DFT results

formula; space group; system; method; electron affinity [eV]; experiment
CaAl2O(BO3)2; R-3c; (01-18) surface, ending in O over Al, O and O, from the bulk band edges; HSE06; 1.9; -
Pb4NaCs3; Cmcm; (010) surface, top layer Cs, then 2 Pb, from the bulk band edges; HSE06; 1.3; -
BaCu2SnS4; P3121; (10-11) surface, ending in half a plane of Ba over S, from the bulk band edges; HSE06; 2.8; BaCu2SnS4 (P3121): electron affinity = 3.28 eV (film, UPS and inverse photoemission)
NaCl-type strontia; -; (210) surface, top layer half a layer of SrO, then SrO, from the bulk band edges; r2SCAN; 0.1; SrO (Fm-3m): electron affinity = 1 eV
potassium barium phosphate; Pnma; (101) surface, top layer 2 O, then K, from the bulk band edges; r2SCAN; 0.0; -
barium indium niobate; Fm-3m; (110) surface, top layer 2 O, then Ba2InNbO2, from the bulk band edges; r2SCAN; 2.3; -
MoV2O8; Cmm2; (150) surface, top layer half a layer of O, then O, from the bulk band edges; HSE06; 7.3; -
LiZnPO4·H2O; Pna2_1; (110) surface, top layer half a layer of Li2H4, then O, from the bulk band edges; r2SCAN; 2.2; -